cubic Hf1 O1 Zr3 [Pm-3m] by r²SCAN with the coupling to phonons => Sommerfeld coefficient γ in r2SCAN 11.38 mJ/(mol K²)
orthorhombic Co4 Ir5 [Immm] by DFT (r2SCAN) => volume 13 Å³ per atom
CsCrO3F [Cc], element: O, site: O2 by the Bethe-Salpeter equation for an X-ray absorption spectrum (on r²SCAN's bands) (remark: at one of O's 3 sites) => cross-section at the first peak of the O K edge by the Bethe-Salpeter equation 3.10 Mb
trigonal Ge3 Nb1 Ti4 [P-31m], (2-1-12)-oriented surface by DFT (r2SCAN) => work function 4.0 eV
hexagonal B2 Co13 Nd3 [P6/mmm] by r²SCAN+DMFT at 600 K with a fixed double counting => resistivity's change with a tenth of the assumed scattering rate 28 %, paramagnet's electronic thermal conductivity at 600 K by DMFT 16.5 W/(m K)
monoclinic tristrontium magnesium disilicate (Sr3MgSi2O8) [C2/c] by r²SCAN, at 300 K with vibrations => volume at 300 K with vibrations by r2SCAN 12.96 Å³ per atom [experiment: Sr3MgSi2O8 (P21/c): volume 12.78 Å³/atom (diffraction)]
rhombohedral Bi3 S6 Sc1 [R-3] by DFT (r2SCAN) => shear modulus 17 GPa, Young's modulus 45 GPa
Al2Te4O11 [Pc], (10-1) surface by DFT (r2SCAN) => surface energy 0.7 J/m²
KBiO2 [C2/c] by DFT (r2SCAN) => lattice thermal conductivity in its best direction at 300 K by the Boltzmann equation in r2SCAN 3.89 W/(m K)
orthorhombic ordered Hg0.25Zn0.75S [Pmn21] by hybrid DFT (HSE06) => computed band gap 2.4 eV
orthorhombic Ca1 Ni5 Si2 [Immm] by isotropic Eliashberg theory in r²SCAN => superconducting temperature by isotropic Eliashberg theory 0.0 K
cubic Hf1 Ta1 Tc2 [Fm-3m] by DFT (r2SCAN) => net moment 0.0 μB per atom